DFT results

Crystal, Symmetry, Case, Functional, Cell volume per atom [Å³/atom], lab value
ZrTiGeSi3, C2, -3% biaxial strain in the (001) plane, PET-OMat-S (machine-learned potential), 15.2, -
ordered Ta0.5Nb0.5O2, "Cmmm, no. 65", 9 GPa, SevenNet-0 (machine-learned potential), 11.7, -
AsB3P2, "I-4m2, no. 119", +1% [100] uniaxial strain, GFN1-xTB (tight binding), 12.4, -
ordered Mg0.4Zn0.6O, "Imm2, no. 44", "biaxial ε∥ = -0.75%, (001) plane", PBEsol, 11.8, -
HgZn2Sn3P6, P-4m2, +1% biaxial strain in the (110) plane, PW91, 24.9, -
Cr2MoO9, "P4/mmm, no. 123", -, PBE, 12.6, -
Hf2N4NbTi, "Pmn21, no. 31", "biaxial ε∥ = +2%, (001) plane", rSCAN, 11.1, -
niobium diphosphide, "I4/mmm, no. 139", -, PBEsol, 14.0, -
BaO6Ru2Sr, "Imm2, no. 44", -, rSCAN, 12.6, -
CdHgTe2, P3m1, -, PET-OMAD-S (machine-learned potential), 34.4, -
RuCoIrSi6, I4mm, -, PBE, 14.7, -
NaH2AlCO5, Imma, +2% uniaxial strain along [001], PBEsol, 9.7, unstrained NaH2AlCO5 (Imma): volume = 9.84 Å³/atom (diffraction)
ZrVN2, R-3m, at 6 GPa, BLYP, 10.6, -
B8CrMn, "C2/m, no. 12", "biaxial ε∥ = +1.5%, (001) plane", MACE-MPA-0 (machine-learned potential), 7.6, -
O6PbSc2Zr, "R32, no. 155", 8 GPa, PET-OMAD-S (machine-learned potential), 12.0, -
nickel germanide, "Pmmn, no. 59", -, PET-OMat-S (machine-learned potential), 13.3, NiGe (Pnma): volume = 13.40 Å³/atom (diffraction)
HfNi2O6Ti, "R3, no. 146", "biaxial ε∥ = +0.8%, (0001) plane", r²SCAN, 10.7, -
Zr10AlSi6Sn, P-31m, -, SevenNet-l3i5 (machine-learned potential), 18.9, -
BiHfLiO6Pb, "F-43m, no. 216", 9 GPa, PET-OMat-S (machine-learned potential), 13.6, -
CoFe5NiPt, "P4/mmm, no. 123", -, SevenNet-0 (machine-learned potential), 12.1, -
ordered Hg0.5Zn0.5Se, "P3m1, no. 156", "biaxial ε∥ = +1.6%, (0001) plane", Stillinger-Weber (force field), 25.7, -
copper metasilicate, "Ibam, no. 72", -, MACE-MPA-0+D3(BJ) (machine-learned potential), 11.5, CuSiO3 (R-3): volume = 15.50 Å³/atom (diffraction)
Mn2ZnTe3, P-3m1, -, PBEsol, 21.9, -
GeSn2, "P-3m1, no. 164", -, GFN1-xTB (tight binding), 30.1, -